Calculations on ordered Zr₀.₅Ti₀.₅O₂ (P2/c) (under biaxial strain of +1.2% in the (001) plane) with PBEsol yield a cell volume per atom of 12.9 Å³/atom.
With GFN1-xTB (tight binding), we obtain for AlAs a cell volume per atom of 21.7 Å³/atom. In the lab, it shows a volume of 22.67 Å³/atom (diffraction).
Calculations on NbO₂ (Pbca) (under biaxial strain of -2% in the (001) plane) with PBE yield a cell volume per atom of 10.7 Å³/atom. In experiments on unstrained NbO2 (I41/a), the volume is 11.72 Å³/atom (diffraction).
With r2SCAN, we obtain for ordered Cs₁.₅Rb₀.₅LiInCl₆ (R3m) a cell volume per atom of 27.8 Å³/atom.
Calculations on NaCl-type CeO (under biaxial strain of -1.5% in the (111) plane) with r2SCAN yield a cell volume per atom of 15.1 Å³/atom.
With PBEsol, we obtain for InBNSb (R3m) a cell volume per atom of 17.1 Å³/atom.
Calculations on SnSe (Cmcm) (-1% uniaxial strain along [100]) with rVV10 yield a cell volume per atom of 28.1 Å³/atom. Experiment gives unstrained SnSe (Fm-3m) a volume of 27.27 Å³/atom (diffraction).
Calculations on VHf (Pm3̄m) with CHGNet 0.3.0 (machine-learned potential) (remark: not the ground state) yield a cell volume per atom of 17.9 Å³/atom.
Calculations on ZrReS₃Te (P3m1) (under biaxial strain of +1.2% in the (0001) plane) with PBE+D3(BJ) yield a cell volume per atom of 21.1 Å³/atom.
Calculations on MoVS₄ (P3̄m1) with PBE+D3(BJ) yield a cell volume per atom of 16.9 Å³/atom.
With PBEsol, we obtain for TaTiV₂O₈ (Cm) (under biaxial strain of -1% in the (001) plane) a cell volume per atom of 11.8 Å³/atom.
With bond-order (force field), we obtain for ZnTe a cell volume per atom of 27.4 Å³/atom. When it is measured, the volume is 28.08 Å³/atom (diffraction).
Calculations on ordered CdSe₀.₆₂₅Te₀.₃₇₅ (P3m1) (under biaxial strain of -2% in the (0001) plane) with Stillinger-Weber (force field) yield a cell volume per atom of 29.1 Å³/atom.
With PBEsol, we obtain for GaAlBP₃ (P3m1) a cell volume per atom of 17.3 Å³/atom.
Calculations on Na₃AuO (Pm3̄m) with SevenNet-0 (machine-learned potential) yield a cell volume per atom of 20.0 Å³/atom.
With LDA, we obtain for rocksalt GeSe a cell volume per atom of 20.9 Å³/atom. In the lab, GeSe (Pnma) shows a volume of 22.57 Å³/atom (diffraction).
With PBEsol, we obtain for ScCd2NbO6 (P4/mmm) a cell volume per atom of 12.7 Å³/atom.
With MACE-MPA-0+D3(BJ) (machine-learned potential), we obtain for MgCdZn3S5 (R3m) a cell volume per atom of 21.1 Å³/atom.
Calculations on MgAu3 (Cmmm) with PBE yield a cell volume per atom of 17.7 Å³/atom. Measurements on MgAu3 (Cmcm) find a volume of 16.92 Å³/atom (diffraction).
With LDA, we obtain for ordered Hg₀.₂Cd₀.₈S₀.₆Se₀.₄ (R3m) a cell volume per atom of 25.7 Å³/atom.
With PBE, we obtain for ordered Ta₀.₅Nb₀.₅As₀.₅P₀.₅ (Pc) (under biaxial strain of -0.8% in the (010) plane) a cell volume per atom of 16.6 Å³/atom.
Calculations on cubic perovskite PbTiO₃ (starting from the Pm-3m structure) with PBEsol yield a cell volume per atom of 12.1 Å³/atom. As measured, PbTiO3 (P4mm) has a volume of 12.66 Å³/atom (90 K, diffraction).
Calculations on Mg₅Zn₂O₇ (C2/m) (+1.5% uniaxial deformation along [010]) with rigid-ion Morse (force field) yield a cell volume per atom of 9.5 Å³/atom.
With GFN1-xTB (tight binding), we obtain for Pb₃SnTe₄ (P4/mmm) a cell volume per atom of 28.9 Å³/atom.
With rev-vdW-DF2, we obtain for SnWS3Se (P3m1) a cell volume per atom of 21.0 Å³/atom.
Calculations on Si₃GeSn₂ (Imm2) (+3% uniaxial deformation along [010]) with PBEsol yield a cell volume per atom of 25.1 Å³/atom.
Calculations on W4MoCAs4 (P3m1) (-1.5% biaxial strain in the (11-20) plane) with r2SCAN yield a cell volume per atom of 14.7 Å³/atom.
With PBEsol, we obtain for CdSO₄ (Cmcm) a cell volume per atom of 13.2 Å³/atom. In the lab, CdSO4 (Pmn21) shows a volume of 12.12 Å³/atom (diffraction).
Calculations on Ru₅Ni₃ (Pmm2) with PBEsol yield a cell volume per atom of 12.4 Å³/atom.
Calculations on CaMgSi (Pnma) with PBEsol yield a cell volume per atom of 22.3 Å³/atom. In the lab, it shows a volume of 22.68 Å³/atom (100 K, diffraction).
With PET-OMAD-S (machine-learned potential), we obtain for NbN (P6₃mc) a cell volume per atom of 12.8 Å³/atom. In experiments on NbN (Fm-3m), the volume is 10.52 Å³/atom (diffraction).
With EAM (force field), we obtain for W₂Mo (Cmme) (under biaxial strain of +1.2% in the (001) plane) a cell volume per atom of 16.0 Å³/atom.